When jacobsite (MnFe2O4) is calculated with r2SCAN+rVV10, the isotropic modulus of rigidity is 60.9 GPa, the polycrystalline Young's modulus E is 164 GPa, the orientation-averaged Poisson's ratio is 0.344, the single-crystal elastic constant C11 is 228 GPa, the single-crystal elastic constant C12 is 148 GPa and the single-crystal elastic constant C13 is 148 GPa. We ran HSEsol on C15 LaAl2 and found that its volume per atom is 22 Å³/atom. When β-K3AlF6 is calculated with r²SCAN, the calculated band gap E_g is 7.6 eV. As measured, Y3Al5O12 (Ia-3d) has a band gap of 6.6 eV (garnet). We ran LC-ωPBE on YAG (Y3Al5O12) (Ia-3d) (on the r2SCAN structure) and found that its calculated direct gap E_g^dir is 11.89 eV. In the lab, Bi1 Eu1 O9 W2 (Pnma) shows a volume of 13.99 Å³/atom (293 K, diffraction). When orthorhombic Bi1 Eu1 O9 W2 (No. 62) is calculated with BLYP, the volume per atom is 15 Å³/atom. In the lab, TiNiSn (F-43m) shows a bulk modulus of 124.9 GPa. We ran r2SCAN+rVV10 on half-Heusler TiNiSn (No. 216) and found that its B_0 is 141 GPa. In the lab, SrCO3 (Pnma) shows a bulk modulus of 59 GPa (strontianite (aragonite type), single crystal, 298 K, adiabatic, from single-crystal stiffnesses, Brillouin spectroscopy). We ran PBEsol, Reuss's bound at 300 K, on the crystal relaxed again in that on aragonite-type SrCO3 and found that its B_0 is 55 GPa. As measured, Al1 Cl3 (C2/m) has a volume of 22.09 Å³/atom (diffraction). When monoclinic Al1 Cl3 (No. 12) is calculated with HSEsol, the volume per atom is 24 Å³/atom. When Ge (Fd-3m) is measured, the highest zone-centre phonon is 300.7 cm⁻¹ (diamond, single crystal, 298 K, Raman scattering). We ran LAK on Ge (remark: without LO-TO splitting) and found that its top zone-centre optical mode is 298 1/cm. In experiments on F1 Hg1 (I4/mmm), the volume is 18.25 Å³/atom (diffraction). When tetragonal F1 Hg1 (No. 139) is calculated with rev-vdW-DF2, the volume per atom is 19 Å³/atom. When hexagonal Co3 Nb1 (No. 186) is calculated with r²SCAN, the Nb spin magnetic moment m_s is 0.30 Bohr magnetons and the Co spin magnetic moment m_s is 1.82 Bohr magnetons. When L21 Rh2CuSn is calculated with AM05, the enthalpy of formation is -0.4 eV/atom.